First-principles data

In the lab, NaCuZrS3 (Cmcm) shows a band gap of 1.4 eV (powder, diffuse reflectance). At the mTASK level, NaCuZrS3 (Cmcm) shows a calculated energy gap of 1.23 eV.